Task: estimate the GW (G0W0@PBE) result for rock-salt RbBr (Fm-3m).
Answer: theoretical smallest direct gap 6.947 eV
In the lab, RbBr (Fm-3m) shows a band gap of 7.7 eV (single crystal).

Task: estimate the DFT-r2SCAN result for KLaS2 (R-3m) (+4.5% biaxial strain in the (0001) plane, other dimensions held).
Answer: theoretical smallest direct gap 3.402 eV

Task: estimate the DFT-HSE06 result for HgZnS2 (P3m1).
Answer: theoretical smallest direct gap 1.516 eV

Task: estimate the revPBE+D3(BJ) result for rock-salt MgS (Fm-3m) (+1% uniaxial strain along [001]).
Answer: theoretical smallest direct gap 4.177 eV

Q: What does HSE06+D3(BJ) give for BeZnSeTe (P3m1) (-1% biaxial strain in the (0001) plane)?
A: The theoretical smallest direct gap is 2.460 eV.

Task: estimate the PBE+D3(BJ) result for rock salt AgBr (at p = 4 GPa).
Answer: theoretical smallest direct gap 2.840 eV
In experiments on AgBr (phase not stated) at ambient pressure, the smallest direct gap is 4.44 eV (4.2 K, exciton peak plus binding energy, optical absorption).

Q: What does TASK give for tetragonal PbTiO$_3$?
A: The theoretical smallest direct gap is 3.187 eV.

Q: What does mBJ give for rutile SnO$_2$ (P4$_2$/mnm, No. 136) (+1.5% equibiaxial strain in (001))?
A: The theoretical smallest direct gap is 2.732 eV.
When unstrained SnO2 (rutile, P42/mnm) is measured, the band gap is 3.54 eV (298 K, direct).

Q: What does HSE06@PBE give for tetragonal B$_2$AsSb (P$\bar{4}$m2, No. 115) (+3% equibiaxial strain in (100))?
A: The theoretical smallest direct gap is 1.167 eV.

Q: What does GW (G0W0@PBE) give for rhombohedral TiSiC$_2$ (R3m, No. 160) (-0.75% equibiaxial strain in (0001))?
A: The theoretical smallest direct gap is 1.925 eV.

Task: estimate the WC result for cubic perovskite CsHgF3 (Pm-3m).
Answer: theoretical smallest direct gap 3.045 eV

Task: estimate the HSE06@PBE result for PbFCl-type SrFI.
Answer: theoretical smallest direct gap 5.479 eV

Task: estimate the DFT-PBEsol result for magnesite (MgCO$_3$).
Answer: theoretical smallest direct gap 5.579 eV

Q: What does mBJ give for tetragonal PtS (P4$_2$/mmc, No. 131) (-3% equibiaxial strain in (001))?
A: The theoretical smallest direct gap is 0.755 eV.
Experiment gives unstrained PtS (P42/mmc) an optical gap of 0.8 eV (300 K, direct).

Q: What does PBEsol0 give for chalcopyrite CuInTe$_2$?
A: The theoretical smallest direct gap is 1.126 eV.
As measured, CuInTe2 (I-42d) has a band gap of 1.0 eV.

Q: What does GW (G0W0@PBE) give for rock salt RbF (at p = 1 GPa)?
A: The theoretical smallest direct gap is 9.283 eV.
Experimentally, RbF (Fm-3m) at ambient pressure has a band gap of 10.3 eV.